1. Ac₂SeTeH₂ in P3̄m1: r2SCAN ΔHf -1.62 eV/atom
2. TlInB₂O₆ in R3̄, -3% isotropic strain within the (112̄0) plane: PET-OMAD-S (machine-learned potential) atomic volume 10.6 Å^3/atom
3. LiFeC₂O₆ in R3̄: HSEsol (remark: not the ground state) magnetic moment 0.50 μB/atom
4. Zn₄SbP₃Br₄ in Cm: PET-OMAD-S+D3(BJ) (machine-learned potential) ΔHf -0.56 eV/atom
5. CaPt₄Ag in F4̄3m: PET-OMat-S (machine-learned potential) Hill shear modulus 44.07 GPa, Hill Young's modulus EH 119.8 GPa, elastic constant C11 186.6 GPa, elastic constant C12 119.5 GPa, elastic constant C44 52.88 GPa, polycrystalline Poisson's ratio ν (Hill average) 0.359
6. Mg₄Se₃S in P4̄3m: SevenNet-0 (machine-learned potential) Hill shear modulus 17.87 GPa, Hill Young's modulus EH 47.71 GPa, elastic constant C11 62.08 GPa, elastic constant C12 41.15 GPa, elastic constant C44 25.57 GPa, polycrystalline Poisson's ratio ν (Hill average) 0.335
7. SnGe₅N₈ in F4̄3m: HSE06 K0 244 GPa
8. AcFeO6Br in P312: SevenNet-0 (machine-learned potential) lowest ω_opt(Γ) (< 0 if imaginary) 90.16 cm-1
9. monoclinic Ba₂BiTaO₆, +3% (010) biaxial strain, out-of-plane dimension fixed: HSE06 calculated lowest direct band-gap energy E_dir 3.648 eV, half-trace of the in-plane stress tensor (compression negative) 8.189 GPa [experimental value: Ba2BiTaO6 (R-3): band gap 3.2 eV (film, 40 nm, optical absorption)]
10. Li₂SnTe₃ in Imm2: r2SCAN electron effective mass 0.29 mₑ
11. Cu₂GaAlSe₄ in Aem2: PBEsol total-energy difference E − E(ordered I4̄2m) 24.00 meV/atom
12. MoCo₂ in I4₁/amd: PET-OMat-S (machine-learned potential) K0 223 GPa